Formula	Space group	System	Functional	Result	experimental value
LiAg3Ru2O6	C2/m	-	GGA-PBE	formation energy -0.80 eV/atom	-
MgZn2Be2Se5	P1	-	r2SCANh	formation energy -1.02 eV/atom	-
MnSc2GaO6	P-6m2	-	r²SCAN	net magnetic moment 0.00 μB/atom	-
K3Cu3AlF12	R-3m	-	r2SCAN+rVV10	net magnetic moment 0.00 μB/atom	-
rhombohedral aluminium fluoride	-	-	r²SCAN	density 3.25 g/cm³; energy above competing phases -3834 meV/atom; cohesive energy 5.43 eV/atom	density = 3.07 g/cm³ (288 to 298 K), cohesive energy = 5.35 eV per atom (heats of formation)
L21 Co2TaGa	-	-	r²SCAN	net magnetic moment 0.50 μB/atom	-
Zr3Co4NiB2	P4/mbm	-	r²SCAN	volume 12.6 Å³/atom	-
manganese(III) hydroxide (Mn(OH)3)	Cc	-	r2SCAN+U+rVV10	lead of parallel spins over the best other order 8 meV per magnetic atom	-
SrSb	P-6m2	-	r²SCAN	net magnetic moment 0.00 μB/atom	-
CeNiAl4	Cmcm	-	r²SCAN	volume 17.7 Å³/atom	volume = 18.17 Å³/atom (diffraction)
NiFeReO6	P-421m	-	r2SCAN+U	density 6.94 g/cm³; energy above competing phases 76 meV/atom	-
ScFeH7	R3m	-	GGA-PBE	volume 7.1 Å³/atom	-
K2SiP2	Ibam	-	r²SCAN	formation energy -0.62 eV/atom	-
Ba2HgAs2	Ibam	-	r2SCAN+rVV10	density 6.36 g/cm³; energy above competing phases 52 meV/atom; cohesive energy 3.30 eV/atom	-
GdMg3	Fm-3m	-	r2SCAN+rVV10	largest atomic moment 7.43 μB; magnetisation 0.00 T; size of the spin polarisation at Fermi level 0.0 %; lead of parallel spins over the best other order -91 meV per magnetic atom	-
cubic magnesium silicide	-	-	GGA-PBE	calculated least direct gap 1.85 eV	smallest direct gap = 2.17 eV (roughly, at 77 K, by reflectivity)
NbVC2	R-3m	-	GGA-PBE	bulk modulus 298 GPa	-
LiTi2V2O6	C2/m	element: Li	the filling of voids (a learned potential's choice of filling)	Li atoms taken up per formula unit 1	-
LiMnVO4	Cmcm	-	GGA-PBE	volume 11.4 Å³/atom	volume = 11.45 Å³/atom (297 K, diffraction)
La2Mn2O3Se2	I4/mmm	-	r2SCAN+rVV10	density 6.19 g/cm³; energy above competing phases -18 meV/atom; cohesive energy 5.84 eV/atom	-
Cs2H17	P3	-	r²SCAN	electronic permittivity by r2SCAN 2.18	-
CuSnF3	R3m	-	DD-r2SCANH with spin-orbit coupling	excess of the least direct gap over the band gap by DD-r2SCANH 0.37 eV	-
Co2TeO6	P312	-	r2SCAN+U	volume 10.5 Å³/atom	-
potassium ferrate(V) (K3FeO4)	I-42m	-	r²SCAN	formation energy -1.54 eV/atom	-